First-principles data

isotropic Eliashberg theory in PBEsol gives CdIn₃ in Pm3̄m a superconducting Tc within the isotropic approximation to Eliashberg theory of 2.6 K.

r2SCAN+rVV10 gives Hg₃Te₂Cl₂ in I2₁3 a mean atomic volume of 28.8 Å³/atom. When Hg3Te2Cl2 (I213) is measured, the volume is 29.01 Å³/atom (diffraction).